Calculated properties

[r2SCAN] Mo4Ta3Ti2 (I4/mmm): B_0 = 195 GPa
[r2SCAN] Sc3NiSi2 (Pnma): B_0 = 97 GPa
[r2SCAN] Sr2PtGa3 (P-6m2): B_0 = 56 GPa
[r2SCAN] In2Mg5 (Ibam): B_0 = 45 GPa
[r2SCAN] Cr3Si-type Nb3Si: B_0 = 185 GPa
[r2SCAN] α-Bi2O3 (P21/c): B_0 = 54 GPa; vs measured: bulk modulus = 85.4 GPa (alpha, monoclinic, powder, 300 K, high-pressure synchrotron XRD)
[r2SCAN] copper germanium selenide (Cu2GeSe3) (Cc): B_0 = 68 GPa
[r2SCAN+U] BaSr11Co6Si12O42 (P1): B_0 = 96 GPa
[r2SCAN] CuNiSc (Cmcm): B_0 = 126 GPa
[r2SCAN] Ti10Ge3Si3 (P-62m): B_0 = 143 GPa
[PBEsol] Ir5Hf3B2 (P4/mbm): B_0 = 275 GPa
[r2SCAN+rVV10] silver trifluoromethanesulfonate (AgCSO3F3) (R-3): B_0 = 17 GPa
[r2SCAN+rVV10] IrNi2 (Cmcm): B_0 = 248 GPa
[r2SCAN] ZnLi2SiS4 (Pmn21): B_0 = 48 GPa
[r2SCAN] Mn8CaSr8Na7H48 (F222): B_0 = 39 GPa
[r2SCAN+rVV10] HgAg2SiSeS3 (Cm): B_0 = 52 GPa